DFT results

PBE gives Pb2FeNbO6 (P4/mmm, No. 123) ((001) biaxial strain, ε = -1.2%) (remark: not the ground state) a density of states within about 0.2 eV of the Fermi level of 0.262 states/eV per atom, a spin polarisation near the Fermi level of -52.82 %, a largest spin moment on one atom of 3.391 μB, an energy relative to the unstrained cell of 3.657 meV/atom and a mean in-plane stress, positive in tension of -3.332 GPa. Experimentally, unstrained PbFe0.5Nb0.5O3 (alloy, rhombohedral perovskite, R3) has an ordered moment of 2.55 μB (polycrystal, for Fe, 4.2 K, neutron diffraction).

GFN1-xTB (tight binding) predicts that In2GaN3 (Cm, No. 8) ((010) biaxial strain, ε = -1%) has a volume of 15.5 Å³ per atom.

optB88-vdW gives NbW3S7Se (P3m1, No. 156) (uniaxially strained by +1.6% along [11-20]) a density of states within about 0.4 eV of the Fermi level of 0.204 states/eV per atom.

PBEsol predicts that Pb2HfNbO6 (P4/mmm) (+2.4% biaxial strain in the (110) plane, other dimensions held) has a mean distance to the nearest neighbour of 2.221 Å, a shortest distance from Nb to its first shell of neighbours of 2.052 Å and a longest distance from Nb to its first shell of neighbours of 2.060 Å.

LDA gives selenium (Pmma, No. 51) ((100) biaxial strain, ε = +2.4%) a volume of 21.8 Å³ per atom. Measurements on unstrained Se (P21/c) find a volume of 29.25 Å³/atom (150 K, diffraction).

MACE-MPA-0 (machine-learned potential) predicts that TaSi5C5Sn (Cm, No. 8) has a lowest optical phonon at the zone centre (negative if imaginary) of 35.62 cm⁻¹.

PBE predicts that chalcopyrite CuInSe2 (I-42d) has a lattice constant a of 5.869 Å, a lattice constant c of 11.81 Å, a density of 5.492 g/cm³, a mean distance to the nearest neighbour of 2.498 Å, a shortest distance from Se to its first shell of neighbours of 2.444 Å and a longest distance from Se to its first shell of neighbours of 2.658 Å. Measurements on it find a = 5.784, c = 11.614 Å (chalcopyrite, 300 K, slightly In-rich, X-ray powder diffraction) and a density of 5.65 g/cm³ (298 K).

PET-MAD-S 1.6 (machine-learned potential) gives AgCuAl2O4 (P-6m2) (at 9 GPa) a volume of 10.0 Å³ per atom.

PBEsol gives LaLuAl2O6 (Imm2, No. 44) ((100) biaxial strain, ε = -1.5%) a volume of 10.2 Å³ per atom.

PBE+D3(BJ) gives beta-quartz silicon dioxide ((0001) biaxial strain, ε = +2%) an energy relative to the unstrained cell of 4.103 meV/atom and a mean in-plane stress, positive in tension of 2.470 GPa.

PBE+U gives NaNiTaO4 (P4322) a largest spin moment on one atom of 1.800 μB.

PBE+D4 predicts that In5AlP5As (P3m1, No. 156) (uniaxially strained by +2.4% along [1-100]) has a calculated smallest direct gap of 0.405 eV.

PBEsol gives TaCo2Al (P4/mmm, No. 123) (remark: without LO-TO splitting) a top optical phonon of 332 cm⁻¹.

LDA predicts that LaSe (Fm-3m) (on the lattice of LaS) has a bulk modulus of 130 GPa. In the lab, unstrained LaSe (Fm-3m) shows a bulk modulus of 74 GPa (powder, synchrotron X-ray diffraction in a diamond anvil cell).

MACE-MPA-0 (machine-learned potential) gives Al3PAs2 (P3m1, No. 156) a bulk modulus of 88 GPa.

PBEsol gives CoAg (P3m1, No. 156) ((0001) biaxial strain, ε = -1%) a lattice constant a of 2.654 Å, a lattice constant c of 8.861 Å, a density of 10.25 g/cm³, a mean distance to the nearest neighbour of 2.511 Å, a shortest distance from Ag to its first shell of neighbours of 2.654 Å and a longest distance from Ag to its first shell of neighbours of 2.940 Å.

PBEsol predicts that ordered ZrGe0.75Sn0.25 (P3m1, No. 156) has a volume of 21.3 Å³ per atom.

rev-vdW-DF2 predicts that ZrSi2O6 (C2, No. 5) (remark: doubtful: it includes the strain energy of another functional's geometry) has an energy of formation of -3.06 eV per atom.

PBE+D3(BJ) predicts that Pt3SSe5 (P3m1, No. 156) ((0001) biaxial strain, ε = -1%) has a density of states within about 0.2 eV of the Fermi level of 0.224 states/eV per atom, an energy relative to the unstrained cell of 2.370 meV/atom and a mean in-plane stress, positive in tension of -1.949 GPa.

PBEsol gives MnTa (Cmmm) a density of states within about 0.2 eV of the Fermi level of 1.003 states/eV per atom, a mean Fermi velocity of 3.985 10⁵ m/s, a spin polarisation near the Fermi level of 31.72 % and a largest spin moment on one atom of 0.586 μB.

PBEsol gives ordered Sn0.25Si0.75 (R3m, No. 160) (uniaxially strained by -1.5% along [0001]) a mean transverse strain of 0.308 %.

PBE+U gives Ba5ZrV4O15 (P1) a net moment of 0.16 μB per atom.

PBEsol gives CoAgAl2 (P4/mmm, No. 123) a density of states within about 0.2 eV of the Fermi level of 0.338 states/eV per atom, a mean Fermi velocity of 6.258 10⁵ m/s, a spin polarisation near the Fermi level of 7.54 %, a shear modulus (Hill average) of 60.91 GPa, a Young's modulus (Hill average) of 159.1 GPa and an elastic constant C11 of 238.6 GPa.

PBE gives CoCu (Cmmm, No. 65) a density of states within about 0.2 eV of the Fermi level of 0.963 states/eV per atom, a mean Fermi velocity of 3.272 10⁵ m/s, a spin polarisation near the Fermi level of -65.43 % and a largest spin moment on one atom of 1.637 μB.

PBE gives MnNbSe4 (P-6m2, No. 187) a density of states within about 0.2 eV of the Fermi level of 0.693 states/eV per atom, a spin polarisation near the Fermi level of -24.70 % and a largest spin moment on one atom of 3.197 μB.

BLYP predicts that a sheet of InSbTe3 (remark: doubtful: it includes the strain energy of another functional's geometry) has an energy of formation of -0.16 eV per atom.

PBE predicts that InBP2 (P-4m2, No. 115) (remark: without LO-TO splitting) has a top optical phonon of 628 cm⁻¹.

B3LYP gives ordered In0.75Ga0.25Se0.75S0.25 (P3m1, No. 156) ((0001) biaxial strain, ε = -3%) a calculated band gap of 2.18 eV.

r2SCAN predicts that HfTa2NbO8 (Imm2) (+1.6% biaxial strain in the (100) plane, other dimensions held) has a mean distance to the nearest neighbour of 2.035 Å, a shortest distance from Nb to its first shell of neighbours of 2.033 Å and a longest distance from Nb to its first shell of neighbours of 2.219 Å.

PET-OMat-S (machine-learned potential) gives Ca2AsVO6 (I4/m) (remark: without LO-TO splitting) a top optical phonon of 712 cm⁻¹.

PBE+U gives Cu4In3GaO8 (P-3m1) a calculated band gap of 0.54 eV.

PBE gives rhombohedral barium titanium oxide ((0001) biaxial strain, ε = -2.4%) a mean electron mass of 1.04 electron masses. Measurements on unstrained BaTiO3 (P4mm) find an electron mass of 6.5 m_e.